Simulation summary

| crystal | space group | case | experimental value | method | remark | result |
|---|---|---|---|---|---|---|
| CuCo2Ni | R-3m, rhombohedral | - | - | PET-OMat-S (machine-learned potential) | - | incompressibility 186 GPa |
| TaRu3 | Pm-3m | - | - | PET-OMat-S (machine-learned potential) | - | incompressibility 257 GPa |
| Mg2Zn3Te5 | R3m, rhombohedral | - | - | PBEsol | - | volume per atom 30.0 A^3/atom |
| SnSi6Ge7 | R3m, rhombohedral | +2% uniaxial deformation along [0001], cell otherwise fixed | - | PBEsol | - | calculated E_gap 0.00 eV |
| MoWSe6 | P4mm, tetragonal | - | - | PET-OMAD-S (machine-learned potential) | doubtful: it relaxed to a cell whose proportions differ from the given one's by over 8% | volume per atom 32.1 A^3/atom |
| AuCr2GaO4 | C2/m, monoclinic | - | - | PBEsol | not the ground state | DOS near EF (about ±0.2 eV) 0.247 states/eV per atom; spin polarisation in the vicinity of the Fermi level 15.60 %; largest on-site spin moment 2.263 Bohr magnetons |
| Sn7Si | P-43m, cubic | - | - | r2SCAN+rVV10 | doubtful | Vickers hardness (empirical model) 3.179 GPa; polycrystalline P-wave velocity 3.780 km s⁻¹; shear sound speed (polycrystalline) 1.970 km s⁻¹; Debye temperature ΘD from the average sound velocity 204.8 K |
| Sb2Te3 | - | 2D sheet, biaxially strained in plane by -2% | - | HSE06@PBE | - | valence band maximum below the vacuum level 4.91 eV |
| BaZrTe3 | Pnma, orthorhombic | - | - | HSE06 | - | calculated minimum direct band gap 0.364 eV |
| CuPt-ordered InGaSb2 | R3m | -0.75% biaxial strain in the (0001) plane | - | PBEsol | - | strain energy 1.162 meV/atom; average in-plane stress (tensile positive) -0.749 GPa |
| BaPtBi | P213, cubic | - | - | PBEsol | - | volume per atom 31.5 A^3/atom |
| AlGa3N4 | P-43m | on the lattice of Sc3AlN4 | - | LDA | - | hole effective mass (harmonic mean over directions) 0.311 m_e |
| BiSbTe3 | P3m1, trigonal | - | - | r2SCAN+D3(BJ) | - | cell length a 4.337 Å; unit cell dimension c 31.12 Å; density 7.013 g/cm^3; average distance from each atom to its closest neighbor 3.064 Å; smallest first-neighbour distance of antimony 3.008 Å; maximum distance from Sb to its first-shell neighbors 3.173 Å |
| klockmannite CuSe | - | at p = 2.5 GPa | - | PBEsol | - | relative volume variation -2.961 % |
| HfTiV2O8 | P2, monoclinic | - | - | RPBE | - | magnetization M 0.17 Bohr magnetons per atom |
| FeVSi2 | P21 | - | - | PBEsol | - | volume per atom 11.8 A^3/atom |
| rock salt LiCl | Fm-3m, cubic | - | - | r2SCAN+D3(BJ) | - | relative energy vs. the I4/mmm polymorph -82.78 meV/atom |
| rock salt PbSe | Fm-3m, cubic | +0.8% biaxial strain parallel to (110) | - | LDA | - | strain energy 1.022 meV/atom; average in-plane stress (tensile positive) 0.804 GPa |
| LiIrIn2 | Fm-3m | - | - | PBEsol | - | DOS near EF (about ±0.2 eV) 0.378 states/eV per atom; ⟨vF⟩ 8.693 10⁵ m/s |
| Ge2STe | Cm, monoclinic | -3% biaxial strain parallel to (100) | - | PBE | - | volume per atom 24.9 A^3/atom |
| MgAl | R-3m, rhombohedral | - | - | MS2 | - | volume per atom 19.2 A^3/atom |
| H2NiO2 | P-3m1 | at 1 GPa | H2NiO2 (P-3m1) at ambient pressure: volume 7.80 Å³/atom (293 K, diffraction) | LDA+U | - | volume per atom 7.0 A^3/atom |
| vacancy-ordered double perovskite Cs2SnCl6 | Fm-3m, cubic | - | - | r2SCAN | - | electron effective mass 0.61 m_e |
| PbSnO3 | I4/m, tetragonal | - | PbSnO3 (phase not stated): density 8.1 g/cm³ | PBEsol | - | density 7.296 g/cm^3; average distance from each atom to its closest neighbor 2.041 Å; cell length a 13.20 Å; unit cell dimension c 3.909 Å; minimum pair distance r_min around Pb sites 2.240 Å |